Simulation summary

- Pt4Se5S3, sheet: optB88-vdW (remark: doubtful) ionization energy 6.02 eV
- lithium nitride hydride(0 0 1) surface [I4$_{1}$/a, No. 88], 4.9 Å thick layer: LAK (remark: doubtful: it includes the strain energy of another functional's geometry) surface energy 0.80 J/m2
- aluminum diboride [P6/mmm, No. 191]: SevenNet-0 (machine-learned potential) formation energy -0.07 eV/atom; vs observed: formation enthalpy -66.94 kJ/mol (298 K)
- NiCoTa$_{4}$ [I422, No. 97]: GGA-PBEsol density of states within about 0.4 eV of the Fermi level 0.904 states/eV per atom
- NbVN2 [P3m1], (11-20) surface, 4.7 Å film: WC (remark: doubtful: it includes the strain energy of another functional's geometry) surface energy 1.60 J/m2
- hexagonal Gd2O3 [P-3m1], (0001) surface, 17.5 Å film: HSE net magnetic moment 2.80 μB/atom
- Si3Ge2C3 [Fmm2], (110) surface, 4.7 Å film: GGA-PBEsol surface energy 1.37 J/m2
- Ge$_{2}$SiN$_{4}$ [Imma, No. 74], $\mathrm{Sb_{Ge}}$ defect (6-fold site), 1/8 substitution: GGA-PBEsol lattice constant a 5.733 Å, lattice constant b 5.819 Å, lattice constant c 8.158 Å, mean distance from the doped site to its 6 nearest neighbours 2.077 Å
- Bi4S3Te3 [Cm], neutral Bi-on-S antisite (site 3 of 3), 30-atom cell: HSE calculated widest gap near the Fermi level 0.210 eV; vs observed: undoped Bi2Te1.5S1.5 (alloy, R-3m): band gap 0.2 eV (ARPES at 10-80 K)
- aluminum arsenide, (001)-oriented slab, with a thickness of about 8 Å: GGA-PBEsol density of states within about 0.2 eV of the Fermi level 0.532 states/eV per atom
- HgPb$_{3}$SeTe$_{3}$ [Amm2, No. 38]: SevenNet-0 (machine-learned potential) formation energy -0.36 eV/atom
- InBiSe$_{3}$ [P2$_{1}$/m, No. 11], ultrathin sheet, 1L: PBE+D3 electron affinity 5.11 eV
- AsSbSTe2 [C2/m], (010) surface, 8.1 Å film: GGA-PBE mean distance to the nearest neighbour 2.510 Å, distance between the film's outermost nuclei 9.667 Å, shortest distance between two atoms 2.318 Å
- MgSn2Br6 [P-31m], (10-10) surface, 18.2 Å film: DFT-LDA ionization energy 5.95 eV
- W2MoSi6 [C2/m], (100) surface, 11.8 Å film: GGA-PBE work function 4.75 eV
- zinc blende aluminium phosphide(1 1 0) surface, 5.8 Å thick layer: PET-OMat-S (machine-learned potential) surface energy 0.93 J/m2
- beta-zirconium nitride iodide, neutral $\mathrm{V_{Zr}}$ defect, supercell of 24 atoms: RPBE (remark: doubtful: the moment doesn't fit the electron count, so bands are partly filled on this k-mesh) net spin moment of the cell 1.72 μB, largest spin moment on one atom 0.221 μB
- Al$_{3}$Ga$_{2}$As$_{3}$Sb$_{2}$ [P1, No. 1], neutral $\mathrm{Al_{Sb}}$ defect (next to 3 Al and 1 Ga), 30 atoms per supercell, pure elements as reference: PBE+D3 (remark: doubtful: it includes the strain energy of another functional's geometry) formation energy 2.24 eV
- HfTiO4 [Pmn21], (100) surface, 5.8 Å film: vdW-DF-cx (remark: doubtful: it includes the strain energy of another functional's geometry) surface energy 0.47 J/m2
- SnSiO$_{4}$ [Cmmm, No. 65]: GGA-PBEsol formation energy -2.12 eV/atom
- Zn2La [Fd-3m], neutral C interstitial, 24-atom cell, Zn-rich: PET-OMat-S (machine-learned potential) (remark: doubtful) formation energy 2.15 eV
- Al$_{2}$AsBi [R3m, No. 160]: GGA-PBEsol lattice constant a 4.245 Å, lattice constant c 20.90 Å, density 5.160 g/cm³, mean distance to the nearest neighbour 2.540 Å, shortest distance between two atoms 2.469 Å
- MoW$_{2}$Nb(0 1 0) surface [Cmm2, No. 35], 9.0 Å thick layer: CHGNet 0.3.0 (machine-learned potential) surface energy 2.07 J/m2
- Co$_{2}$CaO$_{4}$ [Cmcm, No. 63]: PW91 (remark: doubtful: so small a gap may close between the k-points) calculated band gap 0.05 eV
- NbTi$_{3}$ZrN$_{5}$ [I4mm, No. 107], $\mathrm{S_{N}}$ defect (next to 1 Nb and 5 Ti), S doping level: 20%: revTPSS density of states within about 0.4 eV of the Fermi level 0.407 states/eV per atom
- 3R-MoS2 [R3m], sheet, 5 layers: DFT-LDA (remark: doubtful) electron affinity 4.44 eV; vs observed: MoS2 (P63/mmc): electron affinity 4 eV
- BN [F-43m], (110) surface, 5.1 Å film: GLLB-SC calculated band gap 5.11 eV; vs observed: bulk BN (zincblende, F-43m): band gap 6.4 eV (300 K)
- Co$_{4}$Fe [C2/m, No. 12]: EAM (force field) volume 11.2 Å³/atom
- GaIn$_{3}$P$_{2}$As$_{2}$ [P3m1, No. 156], neutral $\mathrm{Ga_{i}}$ defect, 32 atoms per supercell, pure elements as reference: GGA-PBEsol (remark: doubtful) formation energy 1.70 eV
- silver indium telluride chalcopyrite: PET-OMat-S (machine-learned potential) shear modulus (Hill average) 12.45 GPa, Young's modulus (Hill average) 33.46 GPa, elastic constant C11 45.59 GPa, elastic constant C12 31.39 GPa, elastic constant C13 30.72 GPa, elastic constant C33 44.45 GPa
- Zr$_{3}$HfN$_{4}$ [Pm$\bar{3}$m, No. 221]: SevenNet-l3i5 (machine-learned potential) shear modulus (Hill average) 121.5 GPa, Young's modulus (Hill average) 313.4 GPa, highest zone-centre vibration of the computed cell 500.6 cm⁻¹, energy of mixing from ZrN and HfN in the Fm-3m structure 1.098 meV/atom, Poisson's ratio (Hill average) 0.290, longitudinal speed of sound in a polycrystal 6.867 km/s
- In2NAs [P-4m2], neutral As vacancy, 32-atom cell: GGA-PBEsol (remark: doubtful) density of states within about 0.4 eV of the Fermi level 0.178 states/eV per atom